With PBEsol, we obtain for Mg2Pb [Fm-3m] (at 1.5 GPa) a volume per atom of 25.7 A^3/atom. In experiments on Mg2Pb (Fm-3m) at ambient pressure, the volume is 26.62 Å³/atom (diffraction).
Calculations on orthorhombic Ta$_3$W intermetallic [Cmmm, #65] with PBE yield a volume per atom of 17.7 A^3/atom.
With GFN1-xTB (tight binding), we obtain for trigonal gallium aluminum phosphide (GaAlP$_2$) [P3m1, #156] a bulk elastic modulus of 68 GPa.
With r²SCAN, we obtain for hexagonal lead germanide (PbGe) [P6$_3$mc, #186] (under 4.5 GPa pressure) a volume per atom of 29.4 A^3/atom.
With PBEsol, we obtain for rhombohedral bismuth cobalt aluminum oxide (Bi$_2$CoAlO$_6$) [R3, #146] a ΔH$_f$ of -1.66 eV per atom.
Calculations on monoclinic AuCu$_5$Sn$_4$Bi$_2$ intermetallic [Cm, #8] (ε$_{biax}$ = -0.75% in the (001) plane) with r²SCAN yield an a of 22.19 Å, a cell parameter along the b axis of 4.215 Å, a unit-cell edge length c of 5.170 Å, a calculated density of 9.666 g/cm³, an average nearest-neighbor distance ⟨d$_{NN}$⟩ of 2.644 Å and a minimum distance from Au to its nearest neighbors of 2.578 Å.
With PBEsol, we obtain for rhombohedral LiBiTiSnO$_6$ [R3, #146] (+2.25% axial strain in the [11$\bar{2}$0] direction) (remark: doubtful) a reciprocal of the direction-averaged inverse hole effective mass of 2.668 m_e.
Calculations on ε-dititanium nitride (-2.4% (001) biaxial strain, out-of-plane dimension fixed) with LDA yield a density of states N(E) averaged over approximately E$_F$ ± 0.2 eV of 0.469 states/eV per atom, an elastic strain energy of 26.14 meV per atom and an average in-plane stress (tensile positive) of -15.29 GPa.
Calculations on cubic rubidium zirconium selenide (Rb$_4$ZrSe$_4$) [P$\bar{4}$3m, #215] with PBEsol yield a calculated VBM–CBM gap of 2.63 eV.
With SevenNet-0 (machine-learned potential), we obtain for hexagonal magnesium iron germanide (MgFeGe) [P$\bar{6}$2m, #189] a lowest optical-branch frequency at the BZ center (negative for an imaginary mode) of 100.9 1/cm.
Calculations on tetragonal Hg$_2$SSe [P$\bar{4}$m2, #115] with TPSS yield a calculated VBM–CBM gap of 0.00 eV.
With SevenNet-0 (machine-learned potential), we obtain for Ni2Ga2N [P4/mmm] a lowest optical-branch frequency at the BZ center (negative for an imaginary mode) of -33.87 1/cm.